[r2SCAN+rVV10] CaFeO2Br [C2/m]: crystal density = 4.09 g/cm3, formation energy ΔEcp relative to the most competing phases = -6 meV/atom, cohesive energy Ec = 5.11 eV/atom
[DFT (r2SCAN)] OsO2 [Pa-3]: atomic volume = 9.7 Å^3/atom; vs expt.: OsO2 (P42/mnm): volume 10.75 Å³/atom (diffraction)
[r2SCAN+D4] F1 S1 Sb1 [P2_1]: crystal density = 4.55 g/cm3
[r2SCAN+U] Li3CrO4 [P-43m]: crystal density = 1.77 g/cm3, formation energy ΔEcp relative to the most competing phases = 228 meV/atom
[DFT-PBE] Ag3 Si5 Sr2 [P-4m2]: atomic volume = 20.3 Å^3/atom
[DFT (r2SCAN)] Mn2Co2N [P4/mmm]: crystal density = 7.06 g/cm3, cohesive energy Ec = 4.30 eV/atom, DOS at EF = 0.493 per eV per atom
[DFT-PBEsol] Lu3Pt5Al6 [Immm], compare: mixture: Eg (PBEsol) = 0.00 eV
[DFT (r2SCAN)] Cr2 K1 Se4 Tl1 [P2/m]: atomic volume = 23.5 Å^3/atom